LDA run on Ti2N2FBr (Pmm2) finished: lowest optical phonon at the zone centre (negative if imaginary) = -144.8 cm⁻¹
MACE-MPA-0 (machine-learned potential) run on Ag6InSn (P4/mmm, No. 123) finished: formation energy = 0.0 eV/atom
PBEsol run on ZrVSiGe (Pmm2, No. 25) finished: density of states within about 0.2 eV of the Fermi level = 0.550 states/eV per atom
PBE run on fluorite-type SnO2 (Fm-3m) finished: volume = 11 Å³/atom; vs measured: SnO2 (P42/mnm): volume 11.92 Å³/atom (diffraction)
AM05 run on scandium monotelluride (ScTe) (P6_3/mmc, No. 194), under uniaxial strain of +1% in the [0001] direction finished: theoretical band gap = 0.0 eV
LDA run on Cd2AsI (P3m1) (remark: doubtful: it includes the strain energy of another functional's geometry) finished: formation energy = -0.3 eV/atom
r2SCAN+rVV10 run on LiCaP (P-62m, No. 189) finished: theoretical smallest direct gap = 1.730 eV
SevenNet-l3i5 (machine-learned potential) run on CuTiN2 (P6_3/mmc, No. 194) finished: volume = 9 Å³/atom
LDA run on MgZnSi2O6 (R3) finished: density = 4.613 g/cm³, mean distance to the nearest neighbour = 1.805 Å, lattice constant a = 4.719 Å, lattice constant c = 13.54 Å, mean distance from the Si site to its 6 nearest neighbours = 1.790 Å
HSE06@PBE run on InGaS2 (R3m, No. 160), +2% biaxial strain in (0001), no Poisson relaxation finished: theoretical band gap = 1.2 eV
PBEsol run on YSc2In2N5 (P-1, No. 2) finished: bulk modulus = 186 GPa
PBE run on lithium nitride hydride (Li4NH) (I4_1/a, No. 88) finished: mean electron effective mass = 0.48 m_e
rSCAN run on barium monoselenide (BaSe) (Fm-3m, No. 225), in the unit cell of BaTe finished: bulk modulus = 15 GPa; vs measured: unstrained BaSe (rock-salt, Fm-3m): bulk modulus 36 GPa
PBE run on magnesium germanium nitride (MgGeN2) (R3m, No. 160), (0001)-plane biaxial strain: +1% (remark: without LO-TO splitting) finished: highest zone-center phonon frequency = 787 cm-1
PBEsol run on IrRhCo2 (P2/m) finished: density of states within about 0.2 eV of the Fermi level = 1.491 states/eV per atom, spin polarisation near the Fermi level = -42.15 %, largest spin moment on one atom = 1.832 μB
AM05 run on CuBr (P63mc), on the lattice of CuCl (remark: without LO-TO splitting) finished: highest zone-center phonon frequency = 250 cm-1; vs measured: unstrained CuBr (F-43m): highest zone-centre phonon 135 cm⁻¹ (77 K, inelastic neutron scattering)
LDA run on B2NAs (P-6m2, No. 187), in the unit cell of B2NP finished: density of states within about 0.2 eV of the Fermi level = 0.002 states/eV per atom
LAK run on ZrSi3O8 (C2, No. 5) finished: theoretical band gap = 5.4 eV
PBE+U run on Eu2CdSe3 (Pnma) finished: volume = 29 Å³/atom
PBEsol run on 4H-carborundum, +2% biaxial strain in (11-20), no Poisson relaxation (remark: without LO-TO splitting) finished: highest zone-center phonon frequency = 861 cm-1; vs measured: unstrained SiC (3-layer polytype, F-43m): highest zone-centre phonon 795 cm⁻¹ (Raman)
rSCAN run on Ga6Al2NP7 (Pm, No. 6) (remark: doubtful: it includes the strain energy of another functional's geometry) finished: formation energy = -0.5 eV/atom
HSE06@PBE run on chalcopyrite magnesium silicon nitride, (001)-plane biaxial strain: -1.2% finished: theoretical smallest direct gap = 5.045 eV; vs measured: MgSiN2 (Pna21): smallest direct gap 6.35 eV (film, optical transmittance)
AM05 run on CuCd (Pm-3m, No. 221), in the unit cell of CuZn finished: density of states within about 0.2 eV of the Fermi level = 0.218 states/eV per atom, mean Fermi velocity = 14.87 10⁵ m/s
GFN1-xTB (tight binding) run on FeB3N4 (P-6m2, No. 187), pressure: 1.5 GPa finished: density of states within about 0.2 eV of the Fermi level = 0.139 states/eV per atom
PBEsol run on CdMnTe2 (Cm, No. 8), (001)-plane biaxial strain: +1.5% finished: longest distance from Cd to its first shell of neighbours = 2.820 Å, strain normal to the (001) plane = -1.421 %
PBE+U run on Mg3FeCoO6 (R-3c) finished: volume = 10 Å³/atom
rigid-ion Morse (force field) run on BaSrTi2O6 (P4mm), -2% biaxial strain in the (110) plane finished: volume = 12 Å³/atom
PBEsol run on Fe3RuPtNi (P4mm, No. 99) (remark: not the ground state) finished: net magnetic moment = 1.5 μB/atom
r2SCAN run on TiNbRu4IrAl3 (Amm2), -2.25% biaxial strain in the (100) plane, other dimensions held finished: mean distance to the nearest neighbour = 2.529 Å, shortest distance from Ti to its first shell of neighbours = 2.471 Å, longest distance from Ti to its first shell of neighbours = 3.178 Å
MS2 run on chalcopyrite cadmium silicon diarsenide (I-42d, No. 122) finished: volume = 24 Å³/atom
rSCAN run on Sr2PbSnO6 (Fm-3m, No. 225) finished: theoretical smallest direct gap = 0.458 eV
PBE+D3(BJ) run on In2SSeTe (R3m) finished: density = 6.049 g/cm³, mean distance to the nearest neighbour = 2.770 Å, lattice constant a = 3.961 Å, lattice constant c = 28.39 Å, mean distance from the In site to its 6 nearest neighbours = 2.810 Å